CSi in Imm2, No. 44 by DFT-PBEsol => lowest q = 0 optical phonon frequency ν_opt (minus sign if imaginary) 244.7 1/cm
thortveitite-type Cr2O7P2 by DFT-r2SCAN (remark: not the ground state) => average nearest-neighbor distance at the 6-coordinate Cr site 2.246 Å
AsCl5Fr2 in I4mm, No. 107, +0.75% equibiaxial strain in (001) by PET-MAD-S 1.6 (machine-learned potential) => energy relative to the unstrained structure 0.641 meV/atom, average in-plane normal stress (+ tensile, − compressive) 0.431 GPa
Zn3Al2S5Se in R3, -1% biaxial strain in the (0001) plane by DFT-r2SCAN => a 6.571 Å, c-axis length 18.47 Å, calculated density 3.530 g/cm3, nearest-neighbor distance averaged over all atoms 2.295 Å, shortest S nearest-neighbour distance 2.260 Å, longest center-to-vertex distance in the S coordination polyhedron 2.380 Å
AuNaSe2 in C2/m, No. 12 by vdW-DF (remark: doubtful: it relaxed to a cell whose proportions differ from the given one's by over 8%; without LO-TO splitting) => highest phonon wavenumber at q = 0 (without LO–TO splitting) 200 1/cm; vs experiment: AuNaSe2 (P21/c): highest zone-centre phonon = 236 cm⁻¹ (powder, far-IR absorption)
ordered Al0.5In0.5GaNAs in Pm, No. 6, +1.5% equibiaxial strain in (001) by PET-OMat-S (machine-learned potential) => energy relative to the unstrained structure 4.465 meV/atom, average in-plane normal stress (+ tensile, − compressive) 2.598 GPa
AlAsB3P3 in Amm2, No. 38, pressurized to 3 GPa by OFR2 => V/N 14.1 Å³ per atom
SiO2 in Ima2 by N12 (remark: doubtful) => calculated minimum direct band gap 6.039 eV; vs experiment: SiO2 (P42/mnm): optical gap = 8.75 eV (single crystal, 290 K, optical absorption threshold)
In2N6Sc3Y in P3m1, No. 156 by HISS => calculated band-gap energy 2.06 eV
BaMgO2 in P4/nmm, No. 129 by rigid-ion Morse (force field) (remark: doubtful: the cell is unstable against strain in DFT) => stiffness matrix element C11 119.2 GPa, stiffness matrix element C12 133.8 GPa, stiffness matrix element C13 30.08 GPa, stiffness matrix element C33 163.3 GPa, stiffness matrix element C44 25.25 GPa
CaS2Sn in P4/mmm, No. 123, -1.5% equibiaxial strain in (001) by BEEF-vdW => energy relative to the unstrained structure 4.962 meV/atom, average in-plane normal stress (+ tensile, − compressive) -2.138 GPa
ordered Sn0.25Si0.75 in P-3m1, No. 164, +4.5% uniaxial strain parallel to [0001] by DFT-r2SCAN => lowest q = 0 optical phonon frequency ν_opt (minus sign if imaginary) 52.69 1/cm, direction-averaged lattice contribution to the thermal conductivity at 300 K 50.16 W/(m·K), basal-plane (⊥ c) lattice thermal conductivity at T = 300 K 59.62 W/(m·K), phonon thermal conductivity along the c-axis at 300 K 31.25 W/(m·K), directionally averaged lattice thermal conductivity at 300 K without isotope scattering 58.44 W/(m·K)